HSE06 hybrid DFT predicts that ScNi5 (No. 216) (+0.8% (111) biaxial strain) has a near-Fermi-level density of states (DOS, window half-width ≈ 0.2 eV) of 0.735 states/eV per atom, a strain energy of 1.353 meV/atom and a mean in-plane stress (negative in compression) of 2.285 GPa.

DFT (PBEsol) gives KCa2InCl6 (No. 146) a bulk elastic modulus of 25 GPa.

PET-OMat-S (machine-learned potential) predicts that Ir2PtNi (No. 119) has a minimum optical phonon frequency ω_min at the Γ point (imaginary modes negative) of 128.8 cm^-1.

r2SCAN+D3(BJ) gives magnesium telluride (No. 166) (-1% uniaxial strain parallel to [11-20]) a strain energy of 0.381 meV/atom and a uniaxial tensile stress (negative in compression) of -0.370 GPa.

DD-RSH-CAM predicts that CdHgZn2S4 (No. 111) has a theoretical minimum direct energy gap of 2.429 eV.

r2SCAN meta-GGA gives W2VMo (No. 225) (cell parameters taken from Nb2VMo) (remark: without LO-TO splitting) a highest-frequency Γ mode without LO–TO splitting of 262 cm^-1.

revPBE0 predicts that Li2CrOBr5 (No. 8) (remark: doubtful: it relaxed to a cell whose proportions differ from the given one's by over 8%) has a theoretical VBM–CBM gap of 2.89 eV.

r2SCAN meta-GGA gives Na4BrF3 (Pm-3m) (remark: doubtful: the cell and its end members may not have kept one structure) an excess enthalpy over a mechanical mixture of Fm-3m NaF and Fm-3m NaBr of 229.1 meV/atom.

BLYP predicts that RbCdIrI2Br2Cl2 (No. 1) has a mh* (harmonic average over directions) of 2.455 m0.

r2SCAN meta-GGA predicts that Y2CN2O2 (No. 164) (-1.5% (0001) biaxial strain) has a length of lattice vector a of 3.651 Å, a c lattice constant of 8.278 Å, a volumetric mass density of 4.341 g/cm³, an average nearest-neighbor distance of 1.783 Å, a minimum first-shell distance around C of 1.229 Å and a d_max from C to its first coordination shell of 1.229 Å.

HSE06 hybrid DFT gives BeZn3S2Se2 (Cmm2) a theoretical VBM–CBM gap of 3.25 eV.

HISS predicts that Hf2GaSb3 (No. 115) (at 1.5 GPa) has a theoretical VBM–CBM gap of 0.00 eV.

r2SCAN+D3(BJ) predicts that In2GaAl2P5 (No. 119) has a volume of 22.1 Å3/atom.

DFT-LDA predicts that SrCa2N2 (P-3m1) has a ΔHf of -0.94 eV/atom.

PET-OMAD-S (machine-learned potential) predicts that InGaPBi (No. 156) has a volume of 28.2 Å3/atom.

SCAN+rVV10 gives GaAuO3 (No. 65) a ΔHf of -1.20 eV/atom.

rVV10 gives TiSn2Se6 (C2/m) (on the lattice of ZrSn2Se6) (remark: without LO-TO splitting) a highest-frequency Γ mode without LO–TO splitting of 234 cm^-1.

PBEsol+DMFT gives RbCu4P3 (No. 166) a largest long-lived d-shell local moment in the paramagnetic state of 0.008 μ_B, a largest instantaneous d-shell moment m_inst of 0.436 μ_B and a mass enhancement factor of 1.003.

DFT (PBEsol) predicts that LaPt2Cd2 (No. 139) (cell parameters taken from LaPt2Sn2) has a near-Fermi-level density of states (DOS, window half-width ≈ 0.2 eV) of 0.665 states/eV per atom, a Drude plasma energy ħω_p averaged over directions of 4.738 eV, an in-plane Drude plasma frequency of 4.955 eV, a ρ0λ averaged over transport directions of 12.41 10⁻¹⁶ Ω m², a product of resistivity and electron mean free path in the ab plane of 11.30 10⁻¹⁶ Ω m² and a ρλ along the c-axis of 15.45 10⁻¹⁶ Ω m².

DFT (PBEsol) gives cooperite (platinum monosulfide) (applied [001]–[100] shear of +1.5%) a strain energy of 0.360 meV/atom and a σ_shear of 0.421 GPa.

PET-OMat-S (machine-learned potential) gives LaCoGe (P4/nmm) (remark: doubtful: it relaxed to a cell whose proportions differ from the given one's by over 8%) a volume of 21.0 Å3/atom. As measured, it has a volume of 20.60 Å³/atom (diffraction).

r2SCAN meta-GGA predicts that AgHfPO5 (C2/c) has a theoretical minimum direct energy gap of 3.368 eV.

HSE06 hybrid DFT predicts that C54 titanium disilicide (-2.4% (001) biaxial strain) (remark: without LO-TO splitting) has a highest-frequency Γ mode without LO–TO splitting of 451 cm^-1.

DFT (PBEsol) predicts that GeHfO3 (No. 160) has a θD from the mean sound velocity of 360.3 K.

HSE06 hybrid DFT gives MgLuNO (No. 123) (cell parameters taken from MgScNO) a theoretical minimum direct energy gap of 1.580 eV.

r2SCAN meta-GGA gives Au3TlTiS4 (No. 215) a mh* (harmonic average over directions) of 0.478 m0 and a Γ-point frequency of the computational cell's topmost phonon branch of 392.4 cm^-1.

DFT (PBEsol) gives ScHf3Ta2 (No. 189) a ΔHf of 0.15 eV/atom.

r2SCAN meta-GGA gives AgMn2InTe4 (No. 121) (remark: without LO-TO splitting) a highest-frequency Γ mode without LO–TO splitting of 188 cm^-1.

PET-OMat-S (machine-learned potential) gives B2 RhGa (No. 221) (remark: without LO-TO splitting) a highest-frequency Γ mode without LO–TO splitting of 177 cm^-1.

AM05 gives SiGe3C4 (No. 215) an excess enthalpy over a mechanical mixture of F-43m SiC and F-43m GeC of 5.359 meV/atom.

TPSSh predicts that Ga2Al2BiSb3 (C2) has a theoretical VBM–CBM gap of 0.91 eV.

PBEsol+D3(BJ) predicts that Li4H2O2BrCl (No. 6) has a volume of 11.2 Å3/atom.